DFT results

CSi<sub>3</sub> (R3m), ε<sub>biax</sub> = +2.4% in the (0001) plane
functional: r2SCAN
density of states within about 0.2 eV of the Fermi energy: 0.134 states/eV per atom

ScInN2 (P-3m1)
functional: MACE-MPA-0 (machine-learned potential)
remark: without LO-TO splitting
highest-frequency Γ mode without LO–TO splitting: 575 cm⁻¹

ordered Si<sub>0.5</sub>Sn<sub>0.5</sub> (Pm-3m)
functional: r2SCAN
cell volume per atom: 21.1 Å3/atom

NaCrMoS<sub>4</sub> (sodium chromium molybdenum sulfide) (P2/m)
functional: PBEsol
remark: doubtful: it includes the strain energy of another functional's geometry
formation enthalpy: -0.77 eV/atom

ordered K<sub>0.5</sub>Na<sub>0.5</sub>HS (Pm), ε<sub>biax</sub> = -1.5% in the (001) plane
functional: PBE
remark: doubtful
length of lattice vector a: 4.163 angstrom

ZrTiSe4 (P21)
functional: PBE
cell volume per atom: 22.7 Å3/atom
experimental value: ZrTiSe4 (P2/m): volume = 23.13 Å³/atom (diffraction)

GeZnSSe (P-6m2), pressure: 3 GPa
functional: rev-vdW-DF2
dilatation ΔV/V: -9.685 %

HfTi3O8 (Pm), -1% biaxial strain in the (001) plane
functional: PBEsol
strain energy per atom: 0.551 meV per atom
mean biaxial stress (tension positive): -0.380 GPa

GeSi<sub>2</sub>N<sub>4</sub> (Pm), uniaxial [010] strain of +1.5%, laterally clamped
functional: PET-OMat-S (machine-learned potential)
strain energy per atom: 3.592 meV per atom
axial stress under uniaxial loading (tensile positive): 6.683 GPa

KBa<sub>2</sub>Ni<sub>3</sub>O<sub>6</sub> (potassium barium nickel oxide) (Fmmm)
functional: r2SCAN
net magnetic moment μ: 0.08 μ_B/atom

Sn<sub>5</sub>Si<sub>7</sub> (tin silicide) (P3m1), ε<sub>biax</sub> = -1.6% in the (10-10) plane
functional: PBE
lattice parameter c: 20.47 angstrom
density: 4.210 g/cm3
mean nearest-neighbour (NN) spacing: 2.485 angstrom
shortest Sn–X distance (X in the first shell): 2.574 angstrom
longest Sn bond length in the first coordination shell: 2.830 angstrom
out-of-plane strain normal to (10-10): 1.194 %

AlSb (P4/nmm)
functional: r2SCAN
remark: doubtful: it includes the strain energy of another functional's geometry
formation enthalpy: 0.25 eV/atom
experimental value: AlSb (zincblende, F-43m): formation enthalpy = -50.2 kJ/mol, or -0.26 eV/atom (300 K)

Co2Ni2GeSi3 (Pm)
functional: RPBE
density of states within about 0.2 eV of the Fermi energy: 0.394 states/eV per atom

MoSn<sub>3</sub>S<sub>8</sub> (molybdenum tin sulfide) (R-3m), biaxially strained by -3.6% in the (11-20) plane, cell otherwise fixed
functional: rev-vdW-DF2
remark: doubtful: differences from other cells or methods may come from unequal k-meshes, smearings or other settings
net magnetic moment μ: 0.10 μ_B/atom

ordered SnS<sub>1.75</sub>Se<sub>0.25</sub> (R3m)
functional: PBE+D3
remark: doubtful: it includes the strain energy of another functional's geometry
formation enthalpy: -0.41 eV/atom

ordered Ba<sub>0.5</sub>Sr<sub>0.5</sub>WO<sub>4</sub> (I-4)
functional: PBE
computed E<sub>g</sub>: 4.45 eV

GeSb<sub>2</sub>Se<sub>2</sub>Te<sub>2</sub>, two-dimensional structure
functional: HSEsol
remark: doubtful
EA: 3.89 eV

L12 TaIr3 (Pm-3m), +2.25% biaxial strain in the (001) plane
functional: LDA
computed E<sub>g</sub>: 0.00 eV

ZnSn<sub>3</sub>O<sub>4</sub> (zinc tin oxide), two-dimensional structure
functional: PBEsol
m<sub>e</sub>*: 0.68 mₑ

Pd<sub>3</sub>Ni<sub>3</sub>GeSi<sub>2</sub> (P-6), ε<sub>biax</sub> = +1.6% in the (0001) plane
functional: WC
density of states within about 0.2 eV of the Fermi energy: 0.241 states/eV per atom

ScZn2Ge (P4/mmm)
functional: PBEsol
cell volume per atom: 16.0 Å3/atom

ScBiSe<sub>2</sub>Te, two-dimensional structure
functional: PBE
remark: doubtful
ionization potential (IP): 6.18 eV

Zn<sub>7</sub>S<sub>4</sub>Se<sub>3</sub> (R3m), ordered R3m structure with 43% unlike-atom pairs
functional: SevenNet-0+D3(BJ) (machine-learned potential)
cell volume per atom: 20.8 Å3/atom

Nb-V compound NbV (Cmmm)
functional: PBE
lowest q = 0 optical phonon frequency ν<sub>opt</sub> (minus sign if imaginary): 141.5 cm⁻¹

ilmenite-type manganese metastannate, biaxially strained by +3% in the (0001) plane, cell otherwise fixed
functional: rigid-ion Morse (force field)
strain energy per atom: 23.48 meV per atom
mean biaxial stress (tension positive): 9.641 GPa

Fe3Ni2 (C2/m), +2.4% biaxial strain in the (100) plane
functional: PBEsol
maximum site-projected spin moment: 2.539 μB
mean biaxial stress (tension positive): 5.029 GPa
experimental value: unstrained Fe0.6Ni0.4 (alloy, Fm-3m): ordered moment = 2.44 μB (polycrystal, for Fe, 298 K, disordered, neutron scattering)

zinc-blende Si<sub>0.5</sub>Ge<sub>0.5</sub>
functional: r2SCAN
cell volume per atom: 21.3 Å3/atom

TiSn<sub>3</sub>O<sub>6</sub> (titanium tin oxide) (P4/mmm)
functional: r2SCAN
remark: doubtful: it includes the strain energy of another functional's geometry
formation enthalpy: -1.89 eV/atom

TiMoN<sub>2</sub> (titanium molybdenum nitride) (P6<sub>3</sub>/mmc), ε<sub>biax</sub> = -2% in the (0001) plane
functional: PET-OMat-S (machine-learned potential)
strain energy per atom: 15.84 meV per atom
mean biaxial stress (tension positive): -13.67 GPa

ordered Cd<sub>0.25</sub>Hg<sub>0.5</sub>Zn<sub>0.25</sub>Te (Pmm2), under uniaxial strain of +1.2% in the [001] direction
functional: PBE
strain energy per atom: 0.373 meV per atom
axial stress under uniaxial loading (tensile positive): 0.310 GPa

SnGeBi<sub>2</sub>Te<sub>5</sub> (R3m)
functional: rev-vdW-DF2
length of lattice vector a: 4.352 angstrom
lattice parameter c: 54.43 angstrom
density: 6.960 g/cm3
mean nearest-neighbour (NN) spacing: 3.030 angstrom
shortest Ge–X distance (X in the first shell): 2.879 angstrom
longest Ge bond length in the first coordination shell: 3.252 angstrom

ordered VSe<sub>0.5</sub>Te<sub>1.5</sub> (P-3m1)
functional: LDA
net magnetic moment μ: 0.24 μ_B/atom